SmS (Fm-3m): theory against experiment

Formation energy
- lab: -430.9 kJ/mol, or -2.233 eV/atom (formation enthalpy, 298 K)
- lab: -103.2 kcal/mol, or -2.238 eV/atom (formation enthalpy, 298 K)
- lab: -431 kJ/mol, or -2.234 eV/atom (formation enthalpy, cubic, 298 K)
- calculated, DFT (r2SCAN): -2.312 eV/atom
- calculated, DFT (PBE): -2.032 eV/atom
- calculated, DFT (PBEsol): -2.259 eV/atom
- calculated, PET-OMat (a learned potential that was trained on PBE), at its own relaxed structure and not DFT's: -2.017 eV/atom
- calculated, MACE-MPA-0 (a learned potential that was trained on PBE), at its own relaxed structure and not DFT's: -2.028 eV/atom
- calculated, MACE-MPA-0 (machine-learned potential): -2.036 eV/atom

Density
- lab: 5.717 g/cm³ (NaCl type, powder, 301 K, X-ray diffraction)
- lab: 5.69 g/cm³
- calculated, DFT (PBE): 6.66 g/cm³
- calculated, DFT (r2SCAN): 6.67 g/cm³
- calculated, DFT (PBEsol): 6.584 g/cm³

Band gap
- lab: 0.2 eV (4f-5d transition, approximate)
- lab: 0.23 eV
- lab: 0.09 eV (black phase, NaCl-type, single crystal, electrical resistivity)
- calculated, r2SCAN+rVV10: 0.00 eV
- calculated, revPBE: 0.00 eV
- calculated, HSE03: 0.00 eV
- calculated, WC: 0.00 eV
- calculated, DFT (PBEsol): 0.00 eV
- calculated, SCAN: 0.00 eV

Shear modulus
- lab: 36.5 GPa (NaCl type, polycrystal)
- calculated, DFT (PBEsol): 44 GPa

Volume
- lab: 23.15 Å³/atom (diffraction)
- calculated, MACE-MPA-0 (a learned potential that was trained on PBE), at its own relaxed structure and not DFT's: 22.78 Å³/atom
- calculated, MACE-MPA-0 (machine-learned potential): 22.79 Å³/atom
- calculated, DFT (PBEsol): 23 Å³/atom
- calculated, DFT (r2SCAN): 22.71 Å³/atom
- calculated, PET-OMat-S (machine-learned potential): 22.71 Å³/atom
- calculated, DFT (PBE): 22.73 Å³/atom
- calculated, PET-OMat (a learned potential that was trained on PBE), at its own relaxed structure and not DFT's: 22.71 Å³/atom

Highest zone-center phonon (calculated without LO-TO splitting)
- lab: 185.5 cm⁻¹ (black (divalent) phase, single crystal, 295 K, infrared reflectivity)
- calculated, DFT (PBEsol): 238.8 cm⁻¹
- calculated, MACE-MPA-0 (machine-learned potential): 223.4 cm⁻¹